First-principles data

According to r²SCAN, CaGdI₅ in P1, triclinic (remark: the magnetic order is undecided) has a magnetic moment of 1.00 μB/atom.
At the r²SCAN level, Mg₃Hf₂Ta₂S₈ in Cm, monoclinic shows a magnetic moment of 0.00 μB/atom.
At the r²SCAN level, Ti4Se5 in P-1 shows a magnetic moment of 0.00 μB/atom.
At the r²SCAN level, Cu2SnTe3 in Imm2 shows a magnetic moment of 0.00 μB/atom.
At the r²SCAN level, NaAgO in Cmme, orthorhombic shows a magnetic moment of 0.00 μB/atom.
At the r2SCAN+rVV10 level, Ag₂CuSbS₃ in Cc, monoclinic shows a magnetic moment of 0.00 μB/atom.
At the r²SCAN level, Li₂MnF₆ in I4̄2d, tetragonal (remark: the magnetic order is undecided) shows a magnetic moment of 0.33 μB/atom.
According to r2SCAN+D4, P₄O₃S₆ in P2₁/m, monoclinic has a magnetic moment of 0.00 μB/atom.
According to PBE, vacancy-ordered double perovskite Cs₂RuCl₆ has a magnetic moment of 0.22 μB/atom.
According to r²SCAN, Lu₃GaO₆ in Cmc2₁, orthorhombic has a magnetic moment of 0.00 μB/atom.
According to r2SCAN+rVV10, La₂GdO₄Cl in P4/mmm, tetragonal has a magnetic moment of 0.00 μB/atom.
At the r²SCAN level, VMn₂FeB in Cmcm, orthorhombic shows a magnetic moment of 0.00 μB/atom.
At the r²SCAN level, U4Os7Be6 in Im-3m shows a magnetic moment of 0.21 μB/atom.
At the PBE level, bcc Fe in Im-3m shows a magnetic moment of 2.17 μB/atom. In experiments on it, the saturation moment per atom is 2.22 μB (magnetization).
According to r²SCAN, LuCr₂Al₄ in I4/mmm, tetragonal has a magnetic moment of 0.00 μB/atom.
According to r²SCAN, La₂Mn₂Co₁₅ in R3̄m, rhombohedral has a magnetic moment of 1.66 μB/atom.
According to r2SCAN+rVV10, Hg₂Al₄Po₃Te₅ in Pm, monoclinic has a magnetic moment of 0.00 μB/atom.
According to r2SCAN+U, RbNiO₂ in Pna2₁, orthorhombic has a magnetic moment of 0.00 μB/atom.
According to r²SCAN, TiNbS2 in P-6m2 has a magnetic moment of 0.00 μB/atom.
At the r²SCAN level, PdAuF₅ in Cm, monoclinic shows a magnetic moment of 0.00 μB/atom.
At the r²SCAN level, Cs₅AuSn₄ in I4̄, tetragonal shows a magnetic moment of 0.00 μB/atom.
At the r2SCAN+U level, Ca₂CoRuO₅ in Cc, monoclinic shows a magnetic moment of 0.11 μB/atom.
At the r2SCAN+rVV10 level, Pb₂InIBr₄ in I4/mcm, tetragonal shows a magnetic moment of 0.00 μB/atom.
At the PBEsol level, Li₂CaHfO₄ in C2/m, monoclinic shows a magnetic moment of 0.00 μB/atom.